With PBE, we obtain for InGaAlN<sub>3</sub> (11-20) (space group P3m1) (6.6 Å thick) an average nearest-neighbour interatomic distance of 1.909 Å, a film thickness t from the outermost nuclear positions of 5.438 Å and a shortest nearest-neighbor distance of 1.817 Å.
With r2SCAN, we obtain for C11b Hf<sub>2</sub>Cu (001) (22.0 Å thick) a work function Φ of 3.86 eV.
Calculations on an atomically thin sheet of zirconium pentatelluride (ZrTe<sub>5</sub>) (space group Cmcm) (layer number N = 1) with r²SCAN+D3(BJ) (remark: doubtful) yield a work function Φ of 4.42 eV.
With PBE, we obtain for ZrWN2 (space group P-6) an average volume per atom of 11.9 Å3/atom.
Calculations on MgCdZnTe<sub>3</sub> (10-10) (space group P6<sub>3</sub>mc) (3.9 Å thick) with PBEsol yield an ionisation energy of 5.40 eV.
Calculations on α-gallium oxide (space group R-3c) with SevenNet-0 (machine-learned potential) yield a maximum phonon frequency at Γ (simulation cell) of 650.5 cm-1.
With LDA, we obtain for monoclinic tricobalt tetraselenide an average volume per atom of 15.4 Å3/atom. Measurements on it find a volume of 16.29 Å³/atom (diffraction).
With PBEsol, we obtain for GaAl<sub>2</sub> (space group C2/c) a DOS within ~0.4 eV of E<sub>F</sub> of 0.415 states/eV per atom.
Calculations on a neutral interstitial hydrogen atom (H<sub>i</sub>) in α-titanium (calculated in a cell of 36 atoms) with r2SCAN yield a DOS within ~0.4 eV of E<sub>F</sub> of 1.062 states/eV per atom.
Calculations on chalcopyrite cadmium tin arsenide with r2SCAN yield an average volume per atom of 28.4 Å3/atom.
Calculations on Sn<sub>3</sub>Si<sub>2</sub>GeC<sub>6</sub> (space group Cm) with HSEsol yield a calculated band-gap energy of 1.77 eV.
With PBE+D2, we obtain for an atomically thin sheet of CdI2-type nickel dioxide (2-layer) a calculated band-gap energy of 0.87 eV.
Calculations on I-gold(I) bromide with LDA yield an average volume per atom of 25.9 Å3/atom. Measurements on it find a volume of 27.85 Å³/atom (diffraction).
With HSEsol, we obtain for the (100) surface of rutile (titanium dioxide) (9.2 Å thick) a calculated band-gap energy of 3.98 eV. When bulk TiO2 (rutile, P42/mnm) is measured, the band gap is 3.0 eV.
Calculations on Al<sub>3</sub>B<sub>3</sub>N<sub>3</sub>SbP<sub>2</sub> (space group P-62m) with vdW-DF-cx (remark: doubtful: it includes the strain energy of another functional's geometry) yield an energy of mixing ΔE<sub>mix</sub> (reference states: AlBNP and AlBNSb, both in space group P-6m2) of -53.53 meV per atom.
With r2SCAN, we obtain for gallium antimonide-I (remark: doubtful: it includes the strain energy of another functional's geometry) an E<sub>f</sub> of -0.23 eV atom⁻¹. Measurements on it find a formation enthalpy of -41.8 kJ/mol (298 K).